Calculated properties

AuCd-type IrMo, (001) surface / r2SCAN meta-GGA / work function 5.0 eV
lutetium titanium tantalum oxide LuTiTaO6 (#33) / r2SCAN meta-GGA / bulk modulus 200 GPa
Nb12InSn3 (Pmmm), (112) surface / r2SCAN meta-GGA / surface energy 2.0 J/m2
KScSe2 (R-3m) / r2SCAN meta-GGA / energy of formation -1.9 eV/atom
LiMgCuAl intermetallic (#216), (331) surface / r2SCAN meta-GGA / surface energy 0.9 J/m2
Ga3SiCN3 (#156) / r²SCAN+rVV10 / bulk modulus 208 GPa
LaNiGeH (P4/nmm) / r2SCAN meta-GGA / volume 16 Å³/atom
D023 hafnium trialuminide, (114) surface / r2SCAN meta-GGA / adsorption energy of F by r2SCAN -1.992 eV
hafnium nickel silicide HfNi6Si4 (#187), (30-31) surface, no spin / r2SCAN meta-GGA / surface energy 2.0 J/m2
Zn5Te4Se (I-4) / DD-RSH-CAM with spin-orbit coupling / theoretical band gap 2.5 eV
ordered Hf1.5Ti0.5N (#38), (113) surface / r2SCAN meta-GGA / surface energy 2.4 J/m2
rubidium gallium oxide RbGaO2 (#61), Mg substitutional on Ga (Mg_Ga) / the study of a defect (r²SCAN, along one configuration coordinate) / width of the defect's emission band at half its height, at 300 K 0.63 eV / defect's Huang-Rhys factor 18.9
monocalcium aluminate-II / HSEsol / volume 12 Å³/atom; vs experiment: volume = 12.73 Å³/atom (diffraction)
niobium palladium silicide NbPdSi (#62), (001) surface / DFT-LDA / work function 4.5 eV
CdSnSb2 (I-42d) / r²SCAN+rVV10 / volume 34 Å³/atom
CoAs (P63/mmc), (10-11) surface / r2SCAN meta-GGA / work function 4.8 eV